1. antifluorite dipotassium telluride: PET-OMAD-S+D3(BJ) (machine-learned potential) cell volume per atom 41.2 A^3/atom [expt.: volume 45.15 Å³/atom (diffraction)]